{"compound": "Pt₂ScZr₂", "space_group": "No. 139", "method": "DFT-PBEsol", "compression modulus [GPa]": 148}
{"compound": "Mg₂O₈W₃", "space_group": "No. 186", "method": "DD-r2SCANH with spin-orbit coupling", "calculated bandgap [eV]": 3.50}
{"compound": "Hf2IrPdSnAs", "space_group": "R3m", "system": "interstitial He", "method": "DFT-r2SCAN", "E_bind (single He interstitial) [eV]": -1.01, "relaxation volume of one He interstitial [Å³]": 2.5, "change in total magnetic moment of the cell on adding one He atom [μ_B]": 0.00}
{"compound": "Al₂Li₂O₅V", "space_group": "No. 13", "method": "r2SCAN+U", "largest local moment [μ_B]": 2.10, "Js [T]": 0.00, "energy gain of the FM state over the most stable alternative spin configuration [meV per magnetic atom]": -391}
{"compound": "nickel diphosphide", "space_group": "No. 62", "method": "DFT-r2SCAN", "density [g cm⁻³]": 4.49, "ΔE vs. competing phases [meV atom⁻¹]": 62, "cohesive energy [eV atom⁻¹]": 4.18, "density of states at the Fermi level [per eV per atom]": 0.05, "observed": "NiP2 (C2/c): density = 4.576 g/cm³ (x-ray)"}
{"compound": "In₂Na₃O₁₂P₃", "space_group": "No. 15", "method": "DFT-r2SCAN", "compression modulus [GPa]": 89}
{"compound": "GePbS₄", "space_group": "No. 14", "method": "HSE06 with spin-orbit coupling", "calculated bandgap [eV]": 2.49}
{"compound": "Ag₃GaKO₁₂Ta₃", "space_group": "No. 148", "method": "DFT-r2SCAN", "compression modulus [GPa]": 199}
{"compound": "Al₃CZr₅", "space_group": "No. 193", "method": "DFT-r2SCAN", "magnetic moment per atom [μB/atom]": 0.00}
{"compound": "ordered WSe₁.₅S₀.₅", "space_group": "No. 160", "method": "DFT-r2SCAN", "density [g cm⁻³]": 8.31, "ΔE vs. competing phases [meV atom⁻¹]": 2, "cohesive energy [eV atom⁻¹]": 5.10}
{"compound": "Ti4Re3Pd", "space_group": "P4/mmm", "system": "(100) surface", "method": "DFT-r2SCAN", "surface energy γ [J/m²]": 2.66}
{"compound": "Ga₂N₇Zr₇", "space_group": "No. 129", "method": "DFT-r2SCAN", "magnetic moment per atom [μB/atom]": 0.00}
{"compound": "tantalum disilicide", "space_group": "No. 63", "method": "DFT-r2SCAN", "weighted surface energy of the Wulff shape [J/m²]": 0.98, "area fraction of the dominant facet family in the Wulff shape [%]": 77, "flatness of the equilibrium crystal habit": 1.01, "elongation of the equilibrium morphology": 1.06, "Wulff shape sphericity Ψ": 0.89, "formation energy of a 5-nanometer particle [eV atom⁻¹]": -0.128}
{"compound": "Co₄OsPt₃", "space_group": "No. 187", "method": "DFT-r2SCAN", "ΔEf [eV atom⁻¹]": 0.04}
{"compound": "mercury telluride", "space_group": "No. 58", "method": "r2SCAN+rVV10", "atomic volume [A^3/atom]": 33.1, "observed": "HgTe (F-43m): volume = 34.01 Å³/atom (diffraction)"}
{"compound": "Cu₃LiO₄", "space_group": "No. 10", "method": "DFT-r2SCAN", "ΔEf [eV atom⁻¹]": -1.00}